TM gives In₂Se (diindium selenide) (No. 164) ((11-20)-plane biaxial strain: -0.5%) a calculated Eg of 0.00 eV.
r²SCAN gives YSc2InN4 (P4/mmm) (+2% biaxial strain in the (001) plane) a unit cell dimension a of 4.752 Å, a lattice parameter c of 4.611 Å, a density of 5.576 g/cm^3, a mean nearest-neighbour distance of 2.305 Å, a distance from indium to the closest atom in its first coordination shell of 2.305 Å and a longest In bond length in the first coordination shell of 2.376 Å.
HSE06 predicts that GeC (germanium carbide) (No. 136) has a calculated Eg of 3.04 eV.
rev-vdW-DF2 gives Na₂HgSnS₄ (No. 82) an average electron effective mass of 0.26 m₀.
PBEsol predicts that Cu2ZnI3Cl (Cm) has an average electron effective mass of 0.23 m₀.
PBEsol gives Li₂PbS₃ (No. 44) (in the Li₂SnS₃ lattice) (remark: without LO-TO splitting) a highest-frequency Γ mode without LO–TO splitting of 419 cm^-1.
HSE06 predicts that In₂Ga₃P₂Bi₃ (No. 160) has an electronic density of states near the Fermi level (within about 0.2 eV) of 0.072 states/eV per atom.
r²SCAN predicts that Ge₄SSeTe₂ (No. 160) has a cell volume per atom of 25.1 Å³ per atom.
r²SCAN gives Cd₆Se₃Te₂S (No. 157) a mh* (harmonic average over directions) of 0.288 m₀, a maximum phonon frequency at Γ (simulation cell) of 265.3 cm^-1 and an E_mix (ref. Cd₂SeTe and Cd₂SeS, both P3m1) of -3.800 meV/atom.
r²SCAN gives TaHfW₄Mo₂ (No. 115) an electronic density of states near the Fermi level (within about 0.2 eV) of 0.555 states/eV per atom.
r²SCAN gives Mo3Ag (Cmmm) (remark: without LO-TO splitting) a highest-frequency Γ mode without LO–TO splitting of 251 cm^-1.
HSEsol gives Ca₂CdIn (No. 123) an electronic density of states near the Fermi level (within about 0.2 eV) of 0.436 states/eV per atom and an average Fermi velocity of 6.368 10⁵ m/s.
HSE06 predicts that ScPdGe (No. 189) has a ΔHf of -1.08 eV/atom.
r²SCAN predicts that Cs2SrCaCl6 (Fm-3m) has an average electron effective mass of 0.41 m₀.
rVV10 predicts that ZrSnBr₈ (No. 3) has an average electron effective mass of 1.65 m₀.
PBEsol gives AgHfZn₄ (No. 191) a ΔHf of -0.15 eV/atom.
MACE-MPA-0 (machine-learned potential) predicts that Ti3MoCN (Imm2) has a ΔHf of -0.81 eV/atom.
HSE06 gives α-quartz SiO2 (P3221) (at 4.5 GPa) a calculated minimum vertical band gap of 8.271 eV. In the lab, SiO2 (P42/mnm) at ambient pressure shows an optical gap of 8.75 eV (single crystal, 290 K, optical absorption threshold).
r²SCAN predicts that Ba₃SnS₄ (No. 25) (at 6 GPa) has a static εr of 15.6.
r²SCAN gives Hf₃TaN₄ (No. 187) a density of 14.16 g/cm^3, a mean nearest-neighbour distance of 2.232 Å, a unit cell dimension a of 3.091 Å, a lattice parameter c of 10.95 Å and a mean Ta-site bond distance (CN = 6) of 2.219 Å.
HSE06 predicts that hexagonal Fe₃Sn has an electronic density of states near the Fermi level (within about 0.2 eV) of 0.315 states/eV per atom, a DOS spin polarization near EF of -23.82 % and a maximum spin magnetic moment on a single atom of 3.076 μ_B. In experiments on Fe3Sn (P63/mmc), the ordered moment is 2.2 μB (for Fe, saturation magnetisation).
PET-MAD-S 1.6 (machine-learned potential) predicts that BaB₂ZrO₆ (No. 148) has a cell volume per atom of 13.1 Å³ per atom. Measurements on BaB2ZrO6 (R3c) find a volume of 13.07 Å³/atom (diffraction).
PBEsol predicts that Cd₄Zn₂Se₅Te (No. 156) has a Hill-averaged shear modulus GH of 16.34 GPa, a Young's modulus (Voigt–Reuss–Hill average) of 44.35 GPa, an elastic stiffness coefficient c11 of 71.47 GPa, an elastic stiffness coefficient c12 of 41.71 GPa, an elastic stiffness coefficient c13 of 37.03 GPa and an elastic stiffness coefficient c33 of 94.07 GPa.
PET-OMat-S (machine-learned potential) gives Cu2SiS3 (Imm2) (remark: without LO-TO splitting) a highest-frequency Γ mode without LO–TO splitting of 534 cm^-1.
LAK predicts that ordered Ta₀.₇₅Nb₀.₂₅W (No. 123) has a cell volume per atom of 17.4 Å³ per atom.
HSE06 predicts that Na₂LiRhCl₆ (No. 146) has a calculated Eg of 3.76 eV.
LDA gives BaTa₂O₆ (barium metatantalate) (No. 123) (in the SrTa₂O₆ lattice) (remark: without LO-TO splitting) a highest-frequency Γ mode without LO–TO splitting of 957 cm^-1.
r²SCAN predicts that BeTe (beryllium telluride) (No. 216) (+1.12% [110]/[001] shear strain) (remark: without LO-TO splitting) has a highest-frequency Γ mode without LO–TO splitting of 460 cm^-1. When BeTe (F-43m) is measured, the highest zone-centre phonon is 461 cm⁻¹ (film, Raman scattering).
PBEsol predicts that Al4N3P (P-43m) (at 12 GPa) (remark: without LO-TO splitting) has a highest-frequency Γ mode without LO–TO splitting of 629 cm^-1.
r²SCAN predicts that Y2TiIn2 (Immm) (on the lattice of Y2ScIn2) has a net magnetic moment μ of 0.42 μB/atom.
r²SCAN predicts that TiW (No. 74) has a density of 11.90 g/cm^3, a mean nearest-neighbour distance of 2.686 Å, a unit cell dimension a of 3.184 Å, a unit-cell parameter b of 4.509 Å, a lattice parameter c of 9.006 Å and a mean W-site bond distance (CN = 2) of 2.607 Å.
r²SCAN+SOC gives BePbS₂ (No. 26) a cell volume per atom of 23.5 Å³ per atom.